Simulation summary

DFT-PBE gives the vanadium manganese iron silicide VMnFeSi (space group P4/nmm) an average volume per atom of 11.1 Å^3/atom.
DFT (r2SCAN) gives the samarium magnesium carbide Sm₃MgC (space group Pm-3m) an average volume per atom of 26.7 Å^3/atom.
DFT (r2SCAN) predicts that double perovskite OsLa₂LiO₆ has an average volume per atom of 12.4 Å^3/atom.
DFT (r2SCAN) gives the beryllium chromium vanadium oxide BeCrVO₄ (space group Pnma) an average volume per atom of 9.1 Å^3/atom.
DFT (r2SCAN) gives Ni3Bi2S2 (space group F222) an average volume per atom of 18.5 Å^3/atom. Experimentally, Ni3Bi2S2 (C2/m) has a volume of 18.28 Å³/atom (diffraction).
r2SCAN+U gives the rubidium iron oxide RbFeO₂ (space group I-4) an average volume per atom of 16.5 Å^3/atom. Experimentally, RbFeO2 (Pbca) has a volume of 16.86 Å³/atom (298 K, diffraction).
DFT (r2SCAN) gives UWC2 (space group Pnma) an average volume per atom of 12.7 Å^3/atom.
r2SCAN+U predicts that the manganese iron titanium oxide MnFe₂TiO₆ (space group R3) has an average volume per atom of 10.5 Å^3/atom.
DFT (r2SCAN) predicts that Cu₂SrGeS₄ (space group I-42m) has an average volume per atom of 20.4 Å^3/atom. Experiment gives Cu2SrGeS4 (P32) a volume of 20.81 Å³/atom (diffraction).
r2SCAN+rVV10 gives YHBr (space group R-3m) an average volume per atom of 20.2 Å^3/atom.
DFT (r2SCAN) predicts that intermetallic YPt₄Al₄ (space group P6₃/mmc) has an average volume per atom of 17.2 Å^3/atom.
DFT (r2SCAN) gives the lithium manganese titanium oxide LiMn₂Ti₃O₈ (space group R-3m) an average volume per atom of 10.9 Å^3/atom.
r2SCAN+U predicts that paraelectric hexagonal YMnO3 (space group P63/mmc) has an average volume per atom of 12.5 Å^3/atom. Experiment gives YMnO3 (P63cm) a volume of 12.49 Å³/atom (diffraction).
DFT (r2SCAN) gives Pb₂CaTeO₆ (space group P2₁/c) an average volume per atom of 14.3 Å^3/atom.
r2SCAN+rVV10 predicts that Ra2Ba3Br10 (space group Immm) has an average volume per atom of 38.6 Å^3/atom.
DFT (r2SCAN) predicts that intermetallic SrNi₅ (space group Cmcm) has an average volume per atom of 15.1 Å^3/atom.